ordered CdSe0.75Te0.25 (P3m1) was studied in revPBE0, where its calculated lowest direct band-gap energy E_dir equals 1.697 eV. ordered Zr0.5Ti1.5N (Amm2) was studied in HSE06, where its DOS within ~0.4 eV of EF equals 0.358 states/eV per atom, its highest Gamma-point phonon wavenumber of the calculated cell equals 620.1 1/cm and its enthalpy of mixing ΔH_mix from the Pnnm end members Zr2N and Ti2N equals 47.18 meV/atom. In the lab, unstrained MoP (P-6m2) shows a highest zone-centre phonon of 409 cm⁻¹ (single crystal, Raman at room temperature). WC-type MoP ((11-20) biaxial strain, ε = +1%) was studied in PBEsol (remark: without LO-TO splitting), where its highest Γ-point phonon frequency equals 403 1/cm. Within LDA, monoclinic Ga2Se3 ((010) biaxial strain, ε = +4.5%) is found to have an energy difference ΔE with respect to the unstrained lattice of 24.73 meV/atom and an avg. in-plane stress (+ = tension) of 3.536 GPa. MnIr2Ga (Fm-3m) was studied in PBEsol, where its lowest zone-centre optic mode frequency (negative when imaginary) equals 143.4 1/cm. Within SCAN, vacancy-ordered double perovskite Cs2TeCl6 is found to have a formation energy of -1.56 eV/atom. Sn2PbZnP3Sb (P1) was studied in PET-OMAD-S (machine-learned potential) (remark: without LO-TO splitting), where its highest Γ-point phonon frequency equals 326 1/cm. Cs2SnCl2I2 (I4/mmm) was studied in HISS+SOC, where its C13 equals 4.88 GPa, its C33 equals 22.95 GPa, its C44 equals 2.81 GPa, its Hill-averaged Poisson ratio equals 0.306, its longitudinal wave speed cL in a polycrystal equals 2.420 km s⁻¹ and its S-wave velocity of the polycrystalline material equals 1.279 km s⁻¹. Experiment gives WO3 (P21/c) a formation enthalpy of -842.9 kJ/mol. monoclinic WO3 (P21/c) was studied in r2SCAN (remark: doubtful: it includes the strain energy of another functional's geometry), where its formation energy equals -2.31 eV/atom. InAgTi6 (Pm-3) was studied in r²SCAN+D3(BJ)-ATM, where its DOS within ~0.4 eV of EF equals 1.097 states/eV per atom. Within PET-OMAD-S (machine-learned potential), Mg2CaTe3 (Immm) is found to have a bulk modulus B0 of 44 GPa. ordered ZnGe0.5Si0.5P2 (I-42m) was studied in TM, where its calculated VBM–CBM gap equals 0.56 eV.